Computed values

When BaSrW2O8 [I-4] (+0.75% biaxial strain in the (001) plane) is calculated with DFT-LDA, the V/N is 15.0 Å3/atom.
We ran DFT (PBE) on Co2Pd [P-3m1] (-0.75% uniaxial strain along [0001]) and found that its lattice parameter a is 2.634 Å, its c-axis length is 6.254 Å, its density is 9.913 g cm⁻³, its average nearest-neighbour interatomic distance is 2.491 Å, its minimum first-shell coordination distance d_min of Pd is 2.634 Å and its longest Pd bond length in the first coordination shell is 2.663 Å.
When NiAs-type PtBi [P63/mmc] is calculated with MACE-MPA-0 (machine-learned potential) (remark: without LO-TO splitting), the highest optical phonon frequency at Γ is 139 cm⁻¹.
When ScCu2InO4 [C2/m] (+0.75% uniaxial strain along [001]) is calculated with DFT (PBEsol), the average electron effective mass is 0.51 m_e.
We ran r2SCAN meta-GGA on YAl2Si2 [P-3m1] (+1.2% uniaxial strain along [1-100]) and found that its density of states N(E) averaged over approximately EF ± 0.2 eV is 0.301 states/eV per atom, its E_strained − E_unstrained is 0.916 meV/atom and its stress along the uniaxial loading direction (positive for tension) is 1.317 GPa.
We ran PET-OMat-S (machine-learned potential) on In2Ga2SbAs3 [R3m] and found that its ΔEf is -0.18 eV per atom.
When HfWC2 [Pmm2] is calculated with r2SCAN meta-GGA, the density of states N(E) averaged over approximately EF ± 0.2 eV is 0.669 states/eV per atom and the average vF is 3.168 10⁵ m/s.
We ran DFT-LDA on Mn3S2Se [I-4m2] (under biaxial strain of -2.4% in the (001) plane) (remark: not the ground state) and found that its density of states N(E) averaged over approximately EF ± 0.2 eV is 0.228 states/eV per atom, its electron spin polarization in an energy window around EF is -28.02 % and its max. atomic spin moment ms is 4.792 μB.
When MoSiC2 [P3m1] (ordered P3m1 structure with 12% unlike-atom pairs) is calculated with revPBE, the density of states N(E) averaged over approximately EF ± 0.4 eV is 0.408 states/eV per atom.
When wurtzite ZnS [P63mc] (under biaxial strain of -1% in the (0001) plane) is calculated with PET-OMat-S (machine-learned potential), the E_strained − E_unstrained is 1.920 meV/atom and the average in-plane stress (tensile positive) is -1.508 GPa.
We ran r2SCAN meta-GGA on AuPdSn2 [P-3m1] (remark: doubtful: it includes the strain energy of another functional's geometry) and found that its ΔEf is -0.35 eV per atom.
We ran DFT-LDA on a 2D sheet of As (both in-plane lattice constants changed by -1%) and found that its calculated band gap is 0.00 eV.
When Na8MnAs4 [Fd-3m] is calculated with DFT (PBE), the V/N is 25.0 Å3/atom.
We ran vdW-DF2 on ZrMoS4 [P-6m2] (under biaxial strain of +3% in the (0001) plane) and found that its calculated band gap is 0.00 eV.
We ran DFT (PBEsol) on Cr3RuAs4 [P2/m] and found that its ΔEf is -0.14 eV per atom.
When La3Al [Pm-3m] (on the lattice of La3Sn) is calculated with DFT-LDA, the calculated band gap is 0.00 eV. As measured, unstrained La3Al (Pm-3m) has a band gap of 0 eV (a metal, no gap).
We ran DFT (PBEsol) on ordered YSc0.5In0.5N2 [P2/m] (under biaxial strain of -1.6% in the (001) plane) and found that its longest N bond length in the first coordination shell is 2.405 Å and its strain along the (001) plane normal is 0.857 %.
When ordered Mg0.5Zn0.5SiN2 [Pc] is calculated with DFT (PBE), the calculated band gap is 3.37 eV.
When Ca2SrP2O8 [R-3m] (+1.2% uniaxial strain along [0001]) is calculated with r2SCAN+rVV10, the V/N is 11.7 Å3/atom.
We ran DFT (PBE) on WCrGa8 [C2/m] and found that its ΔEf is 0.09 eV per atom.
When Co3Sn2Te2 [R-3m] is calculated with SevenNet-0 (machine-learned potential), the GH is 38.88 GPa, the Young's modulus E in the Hill approximation is 105.0 GPa, the stiffness matrix element C11 is 167.6 GPa, the stiffness matrix element C12 is 94.37 GPa, the stiffness matrix element C13 is 96.44 GPa and the stiffness matrix element C33 is 142.7 GPa.
When Ba2TiZrO6 [Fm-3m] is calculated with DFT (PBEsol), the V/N is 13.6 Å3/atom.
When Ga6P5As [P3m1] ([0001]–[1-100] shear strain: +2.25%) is calculated with DFT (PBEsol), the E_strained − E_unstrained is 1.327 meV/atom and the stress in shear is 0.920 GPa.
We ran r2SCAN meta-GGA on chalcopyrite CdSiP2 (in the unit cell of CdSiAs2) and found that its lowest ω_opt(Γ) (< 0 if imaginary) is 71.02 cm⁻¹.
We ran DFT (PBEsol) on antiperovskite Cr3GaN and found that its lattice parameter a is 3.777 Å, its density is 7.385 g cm⁻³ and its average nearest-neighbour interatomic distance is 2.045 Å. In experiments on Cr3GaN (Pm-3m), a = 3.868 Å (cubic).
We ran DFT (PBE) on cubic perovskite SrTiO3 (uniaxially strained by +2.4% along [110]) and found that its average electron effective mass is 0.59 m_e. Experiment gives SrTiO3 (Pm-3m) an electron mass of 1.8 mₑ (roughly, a density-of-states mass, at light doping, below 9 K, from the electronic specific heat, on Nb-doped single crystals).
When NaCr3F10 [Fdd2] is calculated with r2SCAN meta-GGA, the magnetic moment is 0.21 Bohr magnetons per atom.
We ran DFT (PBE) on Ti3Co3SiGe2 [P-6] and found that its V/N is 13.5 Å3/atom.
We ran DFT (PBE) on AlB3N4 [R3m] (at 1.5 GPa) and found that its V/N is 7.1 Å3/atom.
When a sheet of ScSbSeTe2 (-1% uniaxial strain along a shortest lattice vector) is calculated with RPBE, the calculated direct band gap is 1.031 eV.
When NaCu3Cr2F12 [Cmmm] is calculated with PBE+U, the magnetic moment is 0.22 Bohr magnetons per atom.
When cubic AlLaO3 [Pm-3m] (uniaxially strained by +1% along [110]) is calculated with r2SCAN meta-GGA, the average electron effective mass is 0.55 m_e.